Computed values

r²SCANh predicts that TlBiO3 (R3c) (remark: without LO-TO splitting) has a top optical phonon of 563 cm⁻¹.
r2SCAN meta-GGA predicts that MgIn2O4 (magnesium indium oxide) (Pnma) (remark: without LO-TO splitting) has a top optical phonon of 700 cm⁻¹.
HSE06+D3 predicts that CuPt-ordered In0.5Ga0.5P (R3m) (remark: without LO-TO splitting) has a top optical phonon of 379 cm⁻¹. Measurements on In0.5Ga0.5P (alloy, F-43m) find a highest zone-centre phonon of 372 cm⁻¹ (infrared transmission).
HSE06 hybrid DFT gives Cd2Sb2O7 (cadmium pyroantimonate) (Fd-3m) (remark: without LO-TO splitting) a top optical phonon of 846 cm⁻¹.
r2SCAN meta-GGA predicts that Ti2SnO6 (P-31m) (remark: without LO-TO splitting) has a top optical phonon of 743 cm⁻¹.
PBE0 predicts that n = 2 Ruddlesden–Popper Sr3Ti2O7 (remark: without LO-TO splitting) has a top optical phonon of 700 cm⁻¹.
HSE06 hybrid DFT predicts that wolframite-type scandium tantalate (P2/c) (remark: without LO-TO splitting) has a top optical phonon of 840 cm⁻¹.
r²SCANh predicts that SrCa3La2Bi2O12 (P1) (remark: without LO-TO splitting) has a top optical phonon of 630 cm⁻¹.
HSEsol predicts that zinc-blende AlAs (F-43m) (remark: without LO-TO splitting) has a top optical phonon of 366 cm⁻¹. Experiment gives it a highest zone-centre phonon of 363 cm⁻¹ (zinc blende, Raman).
r²SCANh predicts that Sr2Bi2O5 (P21/m) (remark: without LO-TO splitting) has a top optical phonon of 666 cm⁻¹.
HSE06 hybrid DFT predicts that Ca2La2MgTi3O12 (P1) (remark: without LO-TO splitting) has a top optical phonon of 791 cm⁻¹.
r²SCANh gives BaTiNb4O13 (Cmcm) (remark: without LO-TO splitting) a top optical phonon of 911 cm⁻¹.
r²SCANh predicts that InGa3N4 (Cm) (remark: without LO-TO splitting) has a top optical phonon of 698 cm⁻¹.
r²SCAN+U predicts that BiCu7O12 (Im-3) (remark: without LO-TO splitting) has a top optical phonon of 616 cm⁻¹.
r²SCAN+U gives MnZrO3 (R3c) (remark: without LO-TO splitting) a top optical phonon of 735 cm⁻¹.
r²SCANh predicts that SrGa2O4 (strontium gallate) (P63) (remark: without LO-TO splitting) has a top optical phonon of 822 cm⁻¹.
HSE06 hybrid DFT predicts that cubic La2O3 (Ia-3) (remark: without LO-TO splitting) has a top optical phonon of 520 cm⁻¹. Experiment gives La2O3 (P-3m1) a highest zone-centre phonon of 408 cm⁻¹ (single crystal, Raman spectroscopy).
r²SCANh gives Zn2ScSbO6 (R3) (remark: without LO-TO splitting) a top optical phonon of 680 cm⁻¹.
r²SCANh gives Sm3CuGeS7 (P63) (remark: without LO-TO splitting) a top optical phonon of 438 cm⁻¹.
r²SCANh gives double perovskite tricalcium tungstate (remark: without LO-TO splitting) a top optical phonon of 828 cm⁻¹. Experimentally, it has a highest zone-centre phonon of 811 cm⁻¹ (powder, Raman).
r2SCAN meta-GGA gives AlSb(BO3)2 (R-3) (remark: without LO-TO splitting) a top optical phonon of 1260 cm⁻¹.
r2SCAN meta-GGA predicts that CrP2O7 (P21) (remark: without LO-TO splitting) has a top optical phonon of 1219 cm⁻¹.
r²SCANh gives K2Mo3O10 (potassium trimolybdate) (C2/c) (remark: without LO-TO splitting) a top optical phonon of 1012 cm⁻¹.
r2SCAN meta-GGA predicts that Ho3O4I (Cmcm) (remark: without LO-TO splitting) has a top optical phonon of 582 cm⁻¹.